Calculated properties

K2TlAsI6 in R3
functional: DFT (PBEsol)
remark: doubtful
direction-averaged optical dielectric constant: 6.583
mean long-wavelength refractive index: 2.566

Mg6In2O in P4/mmm
functional: r2SCAN meta-GGA
crystal density: 3.790 g/cc
average distance from each atom to its closest neighbor: 2.569 Å
unit-cell edge length a: 4.437 Å
lattice parameter c: 8.712 Å
mean bond length between the O site and its 6 nearest neighbours: 2.185 Å

SnSe2 in Fd-3m
functional: r2SCAN+D3(BJ)
mean atomic volume: 27 A^3/atom
observed: SnSe2 (P-3m1): volume 25.74 Å³/atom (diffraction)

Zr3AlC in Pm-3m
functional: PET-MAD-S 1.6 (machine-learned potential)
bulk modulus: 129 GPa

ordered In0.75Ga0.25Te0.5Se0.5 in R3m, strained +0.75% in shear between [1-100] and [11-20]
functional: PBE0+SOC
computed band gap: 0.9 eV

LaPdGa2Si in I4mm
functional: PET-MAD-S 1.6 (machine-learned potential)
mean atomic volume: 19 A^3/atom

NbW2Mo5 in I4/mmm
functional: DFT (PBEsol)
bulk modulus: 280 GPa

orthorhombic VIr
functional: HSE06 hybrid DFT
remark: without LO-TO splitting
highest phonon wavenumber at q = 0 (without LO–TO splitting): 393 cm⁻¹

YNb2B6 in P6/mmm
functional: r2SCAN meta-GGA
N(E) within ~0.2 eV of E_F: 0.229 states/eV per atom

RbAgSe in P63/mmc
functional: DFT (PBEsol)
lowest zone-center optical phonon frequency (negative if imaginary): 40.10 cm⁻¹

Na2Li2TiO4 in C2/m, keeping the Na2Li2HfO4 lattice
functional: DFT (PBEsol)
computed minimum direct energy gap: 2.671 eV

2H-Ag
functional: EAM (force field)
mean atomic volume: 17 A^3/atom
observed: volume 17.81 Å³/atom (diffraction)

Mg2LaAg2 in I4/mmm
functional: DFT (PBEsol)
ρ_0λ along c: 11.47 10⁻¹⁶ Ω m²

Mo3TiC2Ge2 in P3m1
functional: PET-OMat-S (machine-learned potential)
formation enthalpy: -0.3 eV per atom

Cu2HgPbS4 in I-42m, (001) in-plane biaxial strain of +2%
functional: HSE06 hybrid DFT
energy relative to the unstrained structure: 3.478 meV per atom
avg. in-plane stress (+ = tension): 1.271 GPa

ZrMo2SiC4 in P3m1, (10-10) in-plane biaxial strain of -0.5%
functional: PET-OMat-S (machine-learned potential)
lowest zone-center optical phonon frequency (negative if imaginary): 89.09 cm⁻¹